Calculated properties

Within DFT-PBE, TlO₄Cl (space group F-43m) is found to have a mean electron effective mass of 0.79 m_e.
Ti₂PbSrO₆ (space group I-42m) (uniaxially strained by +2% along [001]) was studied in DFT-PBE, where its lattice constant a equals 5.547 Å, its lattice constant c equals 8.079 Å, its density equals 6.501 g/cm³, its mean distance to the nearest neighbour equals 2.123 Å, its shortest distance from Sr to its first shell of neighbours equals 2.681 Å and its longest distance from Sr to its first shell of neighbours equals 2.956 Å.
Within rev-vdW-DF2, SbCoS3 (space group P4mm) is found to have a volume of 19.2 Å³/atom.
Within PET-MAD-S 1.6 (machine-learned potential), ZnCdO₂ (space group P-4m2) (+2.4% (001) biaxial strain, out-of-plane dimension fixed) is found to have a lowest optical phonon at the zone centre (negative if imaginary) of 107.6 cm⁻¹.
Within DFT-PBE, ZrSi (space group Cmmm) is found to have a volume of 18.3 Å³/atom. As measured, ZrSi (Cmcm) has a volume of 17.49 Å³/atom (diffraction).
Zn₃CdSe₄ (space group P-43m) was studied in PET-MAD-S 1.6 (machine-learned potential), where its volume equals 24.2 Å³/atom.
Within DFT-PBEsol, SnZrPbBaO₆ (space group Pmm2) is found to have a calculated band gap of 3.08 eV.
Within DFT-PBEsol, Zr₃HfO₈ (space group Pm) ((001) biaxial strain, ε = +2.4%) is found to have a lattice constant a of 5.507 Å, a lattice constant b of 3.493 Å, a lattice constant c of 7.464 Å, a density of 6.710 g/cm³, a mean distance to the nearest neighbour of 2.075 Å and a shortest distance from Zr to its first shell of neighbours of 2.047 Å.